Computed values

Calculations on V2ReO7 [Pa-3, cubic] with HSE yield a calculated band gap of 1.02 eV. With r²SCAN, we obtain for Mg3Ga2N4 [C2/c, monoclinic] a calculated band gap of 0.00 eV. Calculations on hexagonal perovskite Ba3LaRu2O9 with HSE yield a calculated band gap of 1.66 eV. With r²SCAN, we obtain for YAg2ScO4 [P2/c, monoclinic] a calculated band gap of 2.58 eV. Calculations on CsPaSe3 [Pm-3m, cubic] with HSEsol yield a calculated band gap of 1.59 eV. Calculations on Ta3O4N [P63/m] with r²SCAN (remark: without spin-orbit coupling) yield a calculated band gap of 0.00 eV. Calculations on La2AlWN5 [P21/m, monoclinic] with r²SCAN yield a calculated band gap of 2.12 eV. With r2SCAN+rVV10, we obtain for ErH2(BH4) [Ibam] (remark: 4f levels left out) a calculated band gap of 0.36 eV. Calculations on Fe2AsP [P21/m] with GGA-PBEsol yield a calculated band gap of 0.00 eV. With r²SCAN, we obtain for MnAs [F-43m, cubic] a calculated band gap of 0.00 eV. Measurements on MnAs (P63/mmc) find a band gap of 0 eV (a metal, no gap). Calculations on (KrF2)(ClF5) [P212121, orthorhombic] with HSE yield a calculated band gap of 5.15 eV. With r2SCAN+rVV10, we obtain for PtC [P1, triclinic] a calculated band gap of 0.00 eV. Calculations on Li4BeSe3 [I41/a] with HSEsol yield a calculated band gap of 3.38 eV. With r2SCAN+rVV10, we obtain for Cs2Rb2HgS2 [R-3m, rhombohedral] a calculated band gap of 2.45 eV. With r2SCAN+U, we obtain for VO [Cmcm, orthorhombic] a calculated band gap of 2.45 eV. With r2SCAN+rVV10, we obtain for Ag22Cd14Zn8S9 [Amm2, orthorhombic] a calculated band gap of 0.00 eV. With r2SCAN+U+rVV10, we obtain for Fe8O9(OH)6 [C2/m, monoclinic] a calculated band gap of 2.24 eV. Calculations on MoTeSe [Cm, monoclinic] with HSE yield a calculated band gap of 1.29 eV. With r²SCAN, we obtain for CaMnHf2Se6 [R-3m, rhombohedral] a calculated band gap of 0.00 eV. Calculations on VTcO4 [I41md, tetragonal] with r²SCAN yield a calculated band gap of 0.23 eV. With r²SCAN, we obtain for YScO2(O2) [P21/c] a calculated band gap of 4.03 eV. Calculations on NaBO2 [I-42d] with HSE yield a calculated band gap of 8.18 eV. With an optimally tuned hybrid, we obtain for Li2Ca2NdYF12 [P3, trigonal] (remark: 4f levels left out) a calculated band gap of 13.36 eV. Calculations on Co2Pd6B [P-3m1, trigonal] with r²SCAN yield a calculated band gap of 0.00 eV.